We ran PET-MAD-S 1.6 (machine-learned potential) on Cd5HgS4Te2 (P1) and found that its volume is 28.4 Å³/atom.
We ran r2SCAN+rVV10 on KLa2FeO6 (R-3) and found that its volume is 13.8 Å³/atom.
When TiAgBr6 (P-1) is calculated with r²SCAN, the volume is 31.4 Å³/atom.
We ran PBEsol on Hg3SSeTe (Imm2) and found that its volume is 29.4 Å³/atom.
When 3R-WSe2 (R3m) is calculated with GFN1-xTB (tight binding) (remark: doubtful: it relaxed to a cell whose proportions differ from the given one's by over 8%), the volume is 18.7 Å³/atom. Experimentally, WSe2 (P63/mmc) has a volume of 20.26 Å³/atom (diffraction).
We ran PBEsol on Li2ScBS4 (I-4) and found that its volume is 18.6 Å³/atom.
When HfCl2Br2 (P2/c) is calculated with LDA, the volume is 26.8 Å³/atom.
When ordered Zn0.25Mg0.75S0.75Se0.25 (R3m) is calculated with r²SCAN, the volume is 22.7 Å³/atom.